DFT results

Task: estimate the PET-MAD-S 1.6+D3(BJ) (machine-learned potential) result for trigonal In<sub>4</sub>TeSe<sub>2</sub>S in P3m1, no. 156.
Answer: bulk modulus B 28 GPa

Q: What does SevenNet-l3i5+D3(BJ) (machine-learned potential) give for monoclinic Cs<sub>2</sub>CdZnO<sub>3</sub> in Pc, no. 7?
A: The bulk modulus B is 60 GPa.

Task: estimate the GGA-PBE result for wurtzite aluminum antimonide.
Answer: bulk modulus B 49 GPa
Measurements on AlSb (F-43m) find a bulk modulus of 58.2 GPa.

Q: What does r²SCAN give for face-centered cubic gold?
A: The bulk modulus B is 154 GPa.
Measurements on Au (Fm-3m) find a bulk modulus of 171 GPa.